| formula | symmetry | system | experiment | method | B0 [GPa] |
|---|---|---|---|---|---|
| ordered ZrSn0.5Si0.5O4 | Pmmm | - | - | SevenNet-0 (machine-learned potential) | 210 |
| zinc-blende InP | F-43m | - | bulk modulus 71 GPa (cubic) | GFN1-xTB (tight binding) | 68 |
| wurtzite BP | P63mc | - | BP (zinc blende, F-43m): bulk modulus 173 GPa (elastic measurements) | GFN1-xTB (tight binding) | 163 |
| Mg2YCAs | P4mm | - | - | PET-OMAD-S (machine-learned potential) | 75 |
| Ga2AlNAs2 | I-4m2 | - | - | DFT-PBEsol | 91 |
| rock-salt HfN | Fm-3m | - | bulk modulus 260 GPa | DFT-r2SCAN | 292 |
| β-Si3N4 | P63/m | started as P63/m | bulk modulus 234 GPa (β) | non-SCC DFTB (tight binding) | 315 |
| ordered Hg0.5Zn0.5S | P3m1 | - | - | PET-OMat-S (machine-learned potential) | 57 |
| diamond-cubic Ge | Fd-3m | - | bulk modulus 77 GPa (diamond structure, single crystal) | GFN1-xTB (tight binding) | 69 |
| Al3 As2 P1 | P3m1 | - | - | DFT-r2SCAN | 81 |
| ordered InSe0.5S0.5 | P-3m1 | - | - | PBE+D3(BJ) | 28 |
| Cu1 Ni2 O6 Te1 | R3 | - | - | MACE-MPA-0 (machine-learned potential) | 167 |
| zinc blende ZnTe | - | - | bulk modulus 50.9 GPa | rev-vdW-DF2 | 45 |
| Al1 As1 In4 N4 | Imm2 | - | - | PET-OMat-S (machine-learned potential) | 105 |
| Nb1 O4 Sn1 | R-3m | - | - | SevenNet-l3i5 (machine-learned potential) | 129 |
| Au3 Pd1 | Pm-3m | on the lattice of NiAu3 | - | DFT-PBE | 200 |